Compound; Space group; Case; Method; Remark; Result; experimental value
NiPTe; P3m1, #156; -; PBEsol+DMFT; -; "max. long-lived d moment (PM state) 0.042 Bohr magnetons; largest instantaneous d-shell moment m_inst 1.022 Bohr magnetons; ratio of the quasiparticle effective mass to the band mass 1.086"; -
ordered AgIn0.5Al0.5SSe; P1, #1; -; r2SCAN50; -; theoretical band-gap energy 4.60 eV; -
RhPd; P3m1; -; LDA; -; "DOS within ~0.2 eV of EF 1.657 states/eV per atom; average band velocity magnitude at EF 2.862 10⁵ m/s"; -
ZrO2; Pca21; -; SCAN; doubtful: it includes the strain energy of another functional's geometry; total-energy difference E − E_P21/c 15.29 meV per atom; -
cubic Laves phase TaCr2; -; +2% axial strain in the [111] direction; PET-OMAD-S (machine-learned potential); -; "strain energy per atom 1.643 meV per atom; longitudinal stress in uniaxial tension (+) or compression (−) 2.053 GPa"; -
VNi5; Cmmm, #65; -; HSE; -; ΔHf 0.01 eV atom⁻¹; -
ZnY2O4; Cmcm, #63; -; vdW-DF-cx; -; hole effective mass mh* harmonically averaged over directions 0.967 mₑ; -
Cu2Sb-type manganese aluminum germanide; P4/nmm, #129; -1% (110) biaxial strain; LDA; -; volume per atom 13.7 Å³/atom; unstrained MnAlGe (P4/nmm): volume = 15.15 Å³/atom (diffraction)
ordered Ga0.2Sc0.8N; Imm2, #44; -; PET-OMat-S+D3(BJ) (machine-learned potential); -; bulk elastic modulus 148 GPa; -
BTeF; Amm2; -; PBEsol+D3(BJ); doubtful: it relaxed to a cell whose proportions differ from the given one's by over 8%; theoretical smallest direct gap 1.382 eV; -
MgTiFe4; F-43m; -; r²SCAN; doubtful; "DOS within ~0.2 eV of EF 0.965 states/eV per atom; spin polarization near EF -68.35 %; maximum site-projected spin moment 2.521 Bohr magnetons"; -
C15 LaCo2; Fd-3m; -; HSE; -; theoretical band-gap energy 0.00 eV; -
AgNiP; F-43m; -; GGA-PBEsol; -; "c44 21.58 GPa; polarization-averaged intraband plasma energy 6.574 eV; ρ × λ (directional average) 7.000 10⁻¹⁶ Ω m²; Poisson's ratio νH in the Hill approximation 0.407; polycrystalline longitudinal sound velocity 4.882 km/s; vt (polycrystal) 1.937 km/s"; -
ZrAs2O6F2; P-3m1, #164; -; r2SCAN+D3(BJ); doubtful; hole effective mass mh* harmonically averaged over directions 2.334 mₑ; -
Ag2SbTe; P-6m2, #187; -; MACE-MPA-0 (machine-learned potential); -; bulk elastic modulus 57 GPa; -
Sr8RuIr3; Pm-3m, #221; -1% axial strain in the [111] direction; LDA; -; "DOS within ~0.4 eV of EF 0.673 states/eV per atom; strain energy per atom 0.167 meV per atom; longitudinal stress in uniaxial tension (+) or compression (−) -0.200 GPa"; -
ordered SnS0.25Se0.25Te0.5; R-3m, #166; constrained to the Pb4SSeTe2 lattice; r²SCAN; -; "average nearest-neighbor distance ⟨dNN⟩ 3.110 Å; Sn-site bond length averaged over the 6 nearest neighbours 3.153 Å"; -
HfPtNi2; P4/mmm, #123; constrained to the HfPtPd2 lattice; r²SCAN; -; lowest zone-center optical phonon frequency (negative if imaginary) 78.66 1/cm; -
tetragonal strontium dicarbide; -; -2.4% (110) biaxial strain; PBEsol0; -; theoretical smallest direct gap 4.357 eV; -
BaHfPb2O6; P4mm; -; GGA-PBEsol; -; ΔHf -2.14 eV atom⁻¹; -
MgCdO2; R3m; -; GGA-PBEsol; -; ΔHf -1.82 eV atom⁻¹; -
ordered BiGaS0.5Te2.5; R3m, #160; -; rVV10; -; DOS within ~0.2 eV of EF 0.317 states/eV per atom; -
Cr3Si; Pm-3n; -3.6% biaxial strain in the (001) plane, other dimensions held; GGA-PBEsol; without LO-TO splitting; top zone-centre optical mode 499 1/cm; -
RuPt; P4/mmm, #123; +1.8% shear deformation between [100] and [001]; HSE; -; lowest zone-center optical phonon frequency (negative if imaginary) 161.5 1/cm; -
Zr4AsP3Te2Se2; P1; -; MACE-MPA-0 (machine-learned potential); -; bulk elastic modulus 78 GPa; -
Mg3Ir2RhIn3; P-62m, #189; -; r2SCAN+SOC; -; DOS within ~0.2 eV of EF 0.443 states/eV per atom; -
Ni2Cu3; R-3m, #166; -; EAM (force field); -; lowest zone-center optical phonon frequency (negative if imaginary) 73.67 1/cm; -
CsK4Cl5; Immm; -; r2SCAN+D4; without LO-TO splitting; top zone-centre optical mode 182 1/cm; -
TaIrSi2; Pmc21; -; GGA-PBEsol; -; volume per atom 14.4 Å³/atom; -
Ir3Si2Al; P4/mmm, #123; -; GGA-PBEsol; -; ΔHf -0.61 eV atom⁻¹; -
CaMgAu2; P4/mmm, #123; +1.2% shear deformation between [100] and [001]; PET-MAD-S 1.6 (machine-learned potential); -; "strain energy per atom 0.287 meV per atom; τ_shear 0.375 GPa"; -
ordered Sc0.75Al0.25N; C2/m, #12; +1.5% (001) biaxial strain; HSE; -; theoretical smallest direct gap 2.294 eV; -